Computed values

Task: estimate the PBEsol result for trigonal YAgMgS₃ (space group P3m1).
Answer: mean atomic volume 22 Å3/atom

Q: What does r2SCAN+rVV10 give for tetragonal GeAs₄S₄ (space group I4₁/a)?
A: The mean atomic volume is 24 Å3/atom.

Q: What does optB86b-vdW give for hexagonal YRhTe (space group P6₃mc)?
A: The mean atomic volume is 22 Å3/atom.

Q: What does r²SCAN give for cubic TmNi₄In (space group F-43m)?
A: The mean atomic volume is 14 Å3/atom.
Experiment gives it a volume of 14.25 Å³/atom (diffraction).

Q: What does r²SCAN give for trigonal Sr₂P (space group P-3m1)?
A: The mean atomic volume is 43 Å3/atom.

Task: estimate the r²SCAN result for orthorhombic Ba₂Pt₂Si (space group Immm).
Answer: mean atomic volume 26 Å3/atom

Q: What does r²SCAN give for cubic YMg (space group Fd-3m)?
A: The mean atomic volume is 28 Å3/atom.
When YMg (Pm-3m) is measured, the volume is 27.37 Å³/atom (diffraction).

Task: estimate the PBE result for tetragonal LiTlSnTe₂ (space group P4/nmm).
Answer: mean atomic volume 33 Å3/atom

Q: What does r²SCAN give for orthorhombic W₂BeB₂ (space group Immm)?
A: The mean atomic volume is 10 Å3/atom.

Q: What does r²SCAN give for orthorhombic ZrCuSi (space group Pnma)?
A: The mean atomic volume is 15 Å3/atom.

Task: estimate the r²SCAN result for tetragonal TiWSi (space group I4mm).
Answer: mean atomic volume 15 Å3/atom

Task: estimate the r2SCAN+rVV10 result for orthorhombic NaTlI (space group Cmcm).
Answer: mean atomic volume 33 Å3/atom